Computed values

Formula	Space group	Case	Method	Remark	Result	experiment
monoclinic Ga4Al2N5P	No. 8	-	LAK	-	median energy of optical transitions 7.587 eV	-
cubic YVNi4	No. 216	-	r2SCAN meta-GGA	not the ground state	formation energy -0.20 eV per atom	-
orthorhombic La4Ni4Ge2AsP	No. 44	uniaxial ε_[010] = +2.4%, ε_⊥ = 0	DFT (PBEsol)	-	electronic DOS in a window of about ±0.4 eV centered on the Fermi energy 0.734 states/eV per atom; energy difference ΔE with respect to the unstrained lattice 4.419 meV atom⁻¹; uniaxial stress σ (positive in tension) 3.189 GPa	-
monoclinic Ag2ZnSiSSe3	No. 8	(001) biaxial strain, ε = -1.2%	DFT (PBEsol)	-	mean atomic volume 22.5 Å³ per atom	-
triclinic TiVMn2S8	No. 2	-	r²SCAN+rVV10	-	electronic DOS in a window of about ±0.4 eV centered on the Fermi energy 0.281 states/eV per atom; degree of spin polarisation around E_F 72.93 %; maximum atom-resolved spin moment 3.131 μ_B; energy per atom referenced to the P-1-ordered phase with 67% unlike pairs 1.313 meV atom⁻¹	-
rhombohedral SrCaS2O8	No. 148	uniaxial ε_[0001] = +1.6%, ε_⊥ = 0	LAK	-	effective mass of electrons 0.48 m_0	-
monoclinic Tl2RuCl2Br4	No. 12	-	HSE06 hybrid DFT	-	computed band-gap energy 1.06 eV	-
rhombohedral KTmO2	No. 166	-	r2SCAN meta-GGA	-	electronic DOS in a window of about ±0.2 eV centered on the Fermi energy 1.379 states/eV per atom; Fermi velocity averaged over the Fermi surface 0.136 10⁵ m/s; degree of spin polarisation around E_F -100 %; maximum atom-resolved spin moment 1.876 μ_B	-
cubic Cs2SiF6	No. 225	(111) biaxial strain, ε = -2%	HSE06 hybrid DFT	-	mean atomic volume 19.9 Å³ per atom	unstrained Cs2SiF6 (Fm-3m): volume = 19.52 Å³/atom (diffraction)
Ni7Al2	P-3m1	-	BEEF-vdW	doubtful: it includes the strain energy of another functional's geometry	formation energy -0.31 eV per atom	-
rhombohedral Pd8Ga6SnGe	No. 146	(0001) biaxial strain, ε = -0.5%	r2SCAN meta-GGA	-	length of lattice vector a 6.977 Å; c lattice constant 17.38 Å; crystal density 9.936 g/cc; average nearest-neighbor distance 2.565 Å; shortest bond length from Pd to its first coordination sphere 2.534 Å; distance from palladium to the furthest atom in its first coordination sphere 3.146 Å	-
orthorhombic LaYScGaC	No. 47	(001) biaxial strain, ε = +1.6%	WC	-	computed band-gap energy 0.00 eV	-